Simulation summary

[HSE] C6H12F6O8S4Sr (C2/c): computed minimum vertical gap between the valence and conduction bands = 6.91 eV, computed energy gap including spin-orbit interaction = 6.91 eV
[HSE] RbMnPuSe3 (P21/m): computed minimum vertical gap between the valence and conduction bands = 2.33 eV
[HSE] SrLaMnFeO6 (Pmma): computed minimum vertical gap between the valence and conduction bands = 2.32 eV
[HSE] C20H22F4I2N4O2 (P-1): computed minimum vertical gap between the valence and conduction bands = 4.22 eV, computed energy gap including spin-orbit interaction = 3.88 eV, computed lowest direct energy gap with spin–orbit effects = 3.97 eV
[HSE] LiUO2(PO4) (lithium uranyl phosphate) (P-1): computed minimum vertical gap between the valence and conduction bands = 4.27 eV, computed energy gap including spin-orbit interaction = 4.02 eV, computed lowest direct energy gap with spin–orbit effects = 4.04 eV
[r²SCAN+rVV10] CsRbLi4Sb2 (Pmm2): computed minimum vertical gap between the valence and conduction bands = 1.16 eV, computed energy gap including spin-orbit interaction = 1.11 eV
[HSE] KGaPaBr6 (P-31c): computed minimum vertical gap between the valence and conduction bands = 3.39 eV
[HSE] C8H10 (P21/c): computed minimum vertical gap between the valence and conduction bands = 5.27 eV, computed energy gap including spin-orbit interaction = 5.24 eV
[HSE] GeO2 (germanium(IV) oxide) (I41/amd): computed minimum vertical gap between the valence and conduction bands = 5.16 eV, computed energy gap including spin-orbit interaction = 4.49 eV [experiment: GeO2 (rutile, P42/mnm): band gap = 4.68 eV, band gap = 4.68 eV (10 K, optical absorption)]
[HSE] Cs2PS5 (P-1): computed minimum vertical gap between the valence and conduction bands = 3.26 eV, computed energy gap including spin-orbit interaction = 3.24 eV
[HSE] Ba2MnGe2O7 (P-421m): computed minimum vertical gap between the valence and conduction bands = 3.61 eV
[HSE] Ba3Bi2TeO9 (P-3c1): computed minimum vertical gap between the valence and conduction bands = 3.26 eV, computed energy gap including spin-orbit interaction = 2.22 eV, computed lowest direct energy gap with spin–orbit effects = 2.38 eV